With DFT-PBEsol, we obtain for V9Ti2Re (Cmmm) (+1% biaxial strain in the (010) plane) (remark: without LO-TO splitting) an ω$_{max}$(Γ) of 269 cm⁻¹. Calculations on Hg$_2$SnSiAs$_4$ (I$\bar{4}$2m) with DFT-r2SCAN (remark: without LO-TO splitting) yield an ω$_{max}$(Γ) of 378 cm⁻¹. With MACE-MPA-0 (machine-learned potential), we obtain for Ta$_3$CuZn$_2$ (P4/mmm) (remark: without LO-TO splitting) an ω$_{max}$(Γ) of 190 cm⁻¹. Calculations on Ti$_4$PdInC$_2$ (P$\bar{6}$m2) with SCAN yield a formation energy per atom of -0.81 eV/atom. Calculations on CaAg3Si2 (Cmmm) (on the lattice of CaAg3Ga2) with vdW-DF2 yield a density of states within about 0.2 eV of the Fermi energy of 0.484 states/eV per atom. With DFT-r2SCAN, we obtain for Ti$_4$CoSi (I422) a mass per unit volume of 5.134 g/cc, a nearest-neighbor distance averaged over all atoms of 2.543 Å, a lattice parameter a of 6.058 Å, a lattice parameter c of 4.908 Å and a mean Ti-site bond distance (CN = 15) of 2.951 Å. Calculations on PtMn (P4/mmm) (+2.25% biaxial strain in the (110) plane) with DFT-HSE06 yield a cell volume per atom of 15.6 Å3/atom. In the lab, unstrained PtMn (P4/mmm) shows a volume of 14.66 Å³/atom (diffraction). Calculations on Pd$_9$Ag$_2$Au (P$\bar{3}$m1) with PET-OMat-S (machine-learned potential) yield a formation energy per atom of -0.05 eV/atom. Calculations on La$_2$PtSe (R$\bar{3}$m) with DFT (LDA) yield a density of states within about 0.2 eV of the Fermi energy of 0.615 states/eV per atom and a ⟨v$_F$⟩ of 2.968 10⁵ m/s. With MACE-MPA-0 (machine-learned potential), we obtain for Hf$_2$Ir$_6$C (Fm$\bar{3}$m) a cell volume per atom of 14.4 Å3/atom. Calculations on K$_5$AuI$_2$Br$_2$ (Cm) with DFT-PBEsol yield an ε$_s$ of 5.8. With DFT-PBEsol, we obtain for BaSrCa$_2$S$_4$ (Cmmm) a bulk modulus B of 54 GPa. With PBEsol+DMFT, we obtain for RhSn$_2$ (I4/mcm) (+2% biaxial strain in the (001) plane, other dimensions held) a maximum long-time d-shell magnetic moment in the paramagnetic phase of 0.042 μ_B, a largest instantaneous d-shell magnetic moment of 1.167 μ_B and a quasiparticle mass renormalization of 1.068. With DFT-PBEsol, we obtain for Ag$_3$NbSe$_3$Te (R3m) a bulk modulus B of 26 GPa. Calculations on Pb$_3$CdS$_4$ (C2/m) with DFT (LDA) yield a shear sound speed (polycrystalline) of 1.979 km/s and a Debye temperature Θ$_D$ from the average sound velocity of 230.7 K. Calculations on Y$_2$RuSi$_2$ (P4/mbm) with r2SCAN-L yield a cell volume per atom of 19.1 Å3/atom.